Calculated properties

formula, space group, case, expt., method, remark, ionization potential (IP) [eV]
β-gallium(II) sulfide, P63/mmc, "2D slab, 1-layer", GaS (P63/mmc): ionisation energy = 6.5 eV (ultraviolet photoemission in ultrahigh vacuum), optB86b-vdW, -, 6.44
(001) monoclinic NaBiO2 surface, C2/c, 9.6 Å thick film, -, LAK, -, 4.72
GeTiO3, -, 2D slab, -, r²SCAN, -, 6.04
SnMgO2, Aem2, "sheet, 2 layers", -, HSE06@PBE, -, 5.44
(11-20) trigonal InGaNAs surface, P3m1, 3.8 Å thick film, -, GGA-PBEsol, -, 5.37
zinc-blende BP, F-43m, "(110) surface, 16.0 Å film", -, GGA-PBE, -, 5.47
3R-molybdenum ditelluride, -, "2D slab, 1-layer", "MoTe2 (P63/mmc): ionisation energy = 4.9 eV ((0001) face, photoemission)", rev-vdW-DF2, -, 5.10
(001) rutile stannic oxide surface, -, 8.0 Å thick film, SnO2 (P42/mnm): ionisation energy = 8.6 eV, revPBE, -, 6.02
HfSnS4, Imma, "(110) surface, 10.3 Å film", -, GGA-PBEsol, -, 6.23
(11-20) trigonal lithium indium telluride surface, P3m1, 4.6 Å thick film, -, PBE+D3(BJ), -, 5.66
wurtzite AlN, P63mc, "(10-10) surface, 10.8 Å film", "AlN (P63mc): ionisation energy = 9.5 eV (air-exposed epitaxial film, unchanged after sputter and anneal, synchrotron ARUPS)", GGA-PBEsol, -, 5.73
(010) monoclinic ordered Ge0.5Si0.5O2 surface, P21/c, 10.9 Å thick film, -, GGA-PBEsol, -, 8.24
TiGe2O6, C2/c, "(001) surface, 5.2 Å film", -, r²SCAN, doubtful: the result may have an error that comes from the set-up or the analysis, 7.91
(110) cubic cadmium telluride surface, -, 4.7 Å thick film, ionisation energy = 5.8 eV ((110) face), PBE+D3(BJ), -, 5.40
(11-20) trigonal In2AlP2As surface, P3m1, 8.2 Å thick film, -, HSEsol, -, 5.73
(100) orthorhombic HfPtGe2 surface, Pmn21, 3.8 Å thick film, -, GGA-PBE, -, 4.15
(11-20) trigonal In2AlSbAs2 surface, P3m1, 4.4 Å thick film, -, HSE, -, 5.60
(110) zinc silicate-II surface, -, 5.0 Å thick film, -, GGA-PBEsol, -, 7.65
SnSSe, P21/m, "sheet, 1 layer", -, HSE06+D3(BJ), -, 6.68
CdCl2, R-3m, "sheet, 3 layers", -, r²SCAN, -, 8.36
(010) monoclinic Li2AgBr3 surface, C2/m, 6.0 Å thick film, -, PBE+D3, -, 6.08
zinc-blende ZnSe, F-43m, "(110) surface, 8.0 Å film", "ionisation energy = 6.82 eV ((110) face, photothreshold)", GGA-PBE, -, 5.89
TiO2(B), C2/m, "(001) surface, 6.3 Å film", "TiO2 (P42/mnm): ionisation energy = 7.57 eV (single crystal, (001) face, UPS work function plus XPS valence-band edge)", GGA-PBE, -, 6.88
tetragonal CdTeMoO6, P-421m, "2D slab, number of layers: 2", -, PBE+D3(BJ), -, 8.04
(110) cubic zinc sulphide surface, -, 7.6 Å thick film, "ionisation energy = 7.5 eV ((110) face, photoemission)", GGA-PBEsol, -, 6.05
(110) tetragonal ordered Mg0.75Zn0.25S surface, P4/mmm, 5.1 Å thick film, -, RPBE, -, 5.30
(10-10) trigonal Sc2InN3 surface, P-3m1, 5.6 Å thick film, -, GGA-PBEsol, -, 3.95
(100) orthorhombic HgGeSe2 surface, Pmn21, 5.9 Å thick film, -, GGA-PBE, -, 5.22
(11-20) rhombohedral ordered AlP0.5As0.5 surface, R3m, 9.9 Å thick film, -, LDA, -, 5.66
WMoO6, Pmn21, "sheet, 3 layers", -, r2SCAN0, doubtful, 9.85
(11-20) rhombohedral ordered Mg0.2Cd0.2Zn0.6Se surface, R3m, 6.1 Å thick film, -, PBE+D3, -, 5.72
(100) orthorhombic Ga2AlNP2 surface, Imm2, 5.4 Å thick film, -, GGA-PBEsol, -, 4.99